Within DFT-PBEsol, Mg3SeTe2 in P3m1 is found to have a volume per atom of 30.8 Å³ per atom.

Within DFT-PBE, Ba2Se6TiZr in Pmm2 (remark: doubtful) is found to have a N(E) within ~0.2 eV of E_F of 0.110 states/eV per atom.

A 2D slab of Se4SnZr (-2.4% in-plane biaxial strain) was studied in RPBE, where its N(E) within ~0.2 eV of E_F equals 0.190 states/eV per atom.

Ag2F14MnV2 in C2/m was studied in PBE+U, where its maximum site-projected spin moment equals 4.620 μ_B.

A 2D slab of BiS3Sb was studied in HSE06@PBE, where its theoretical lowest direct bandgap equals 1.404 eV.

As measured, Ge (γ, tP12, P43212) has a density of 5880 kg/m³ (metastable, decompressed from high pressure). As measured, unstrained Ge (γ, tP12, P41212) has a = 5.93, c = 6.98 Å (metastable, decompressed from β-Ge). Within DFT-PBE, germanium in P43212 (+1.2% axial strain in the [110] direction) is found to have a unit-cell parameter a of 6.039 Å, a c lattice constant of 7.156 Å, a mass density of 5.546 g/cm³, a mean nearest-neighbour (NN) spacing of 2.526 Å, a smallest first-neighbour distance of germanium of 2.525 Å and a longest Ge bond length in the first coordination shell of 2.556 Å.

Mo3Ru4 in R-3m (with the lattice vectors of Ru4Co3) was studied in DFT-PBEsol, where its mean nearest-neighbour (NN) spacing equals 2.557 Å and its average Mo-site bond length (12 nearest neighbors) equals 2.582 Å.

Within optB86b-vdW, GaMnPt in P63/mmc ((0001)-plane biaxial strain: -2.4%, cell clamped out of plane) is found to have a N(E) within ~0.2 eV of E_F of 0.560 states/eV per atom, a spin polarization P close to the Fermi level of -36.52 %, a maximum site-projected spin moment of 3.155 μ_B, a total energy per atom referenced to zero strain of 24.37 meV per atom and a mean in-plane normal stress in the tension-positive convention of -11.76 GPa.

Within DFT-PBE, FeKTe2 in C2/c (+3% equibiaxial strain in (010)) is found to have a magnetization M of 0.00 μB per atom.

Cs4PtPdC4 in P-3m1 was studied in HSE06@PBE, where its theoretical lowest direct bandgap equals 2.491 eV.

Within DFT-PBE, a 2D slab of carbon (+1.2% in-plane biaxial strain) is found to have a WF of 4.35 eV.

Within DFT-PBE, Li2NbS6Ta in R3 (+1% equibiaxial strain in (0001)) is found to have a unit-cell parameter a of 6.382 Å, a c lattice constant of 16.81 Å, a mass density of 4.033 g/cm³, a mean nearest-neighbour (NN) spacing of 2.379 Å, a smallest first-neighbour distance of niobium of 2.332 Å and a longest Nb bond length in the first coordination shell of 2.635 Å.

Within DFT-PBEsol, Ru2TaTi in P4/mmm is found to have a N(E) within ~0.2 eV of E_F of 0.777 states/eV per atom and a Fermi velocity averaged over the Fermi surface of 3.150 10⁵ m/s.

Within RPBE, GaGe2SbTe5 in P3m1 (-1.2% equibiaxial strain in (0001)) is found to have a N(E) within ~0.2 eV of E_F of 0.292 states/eV per atom.

As measured, unstrained As2AuK5 (P63/mmc) has a = 5.73, c = 19.216 Å (single crystal, single-crystal X-ray diffraction). As2AuK5 in P63/mmc (+1.6% equibiaxial strain in (10-10)) was studied in DFT-PBEsol, where its c lattice constant equals 19.46 Å, its mass density equals 3.274 g/cm³, its mean nearest-neighbour (NN) spacing equals 3.000 Å, its smallest first-neighbour distance of arsenic equals 2.485 Å, its longest As bond length in the first coordination shell equals 2.485 Å and its relative change in the (10-10) interplanar spacing equals -0.929 %.

Experimentally, Cs2O12SrV4 (P4/mmm) has a volume of 18.40 Å³/atom (diffraction). Cs2O12SrV4 in P4/mmm was studied in PBE+U, where its volume per atom equals 19.5 Å³ per atom.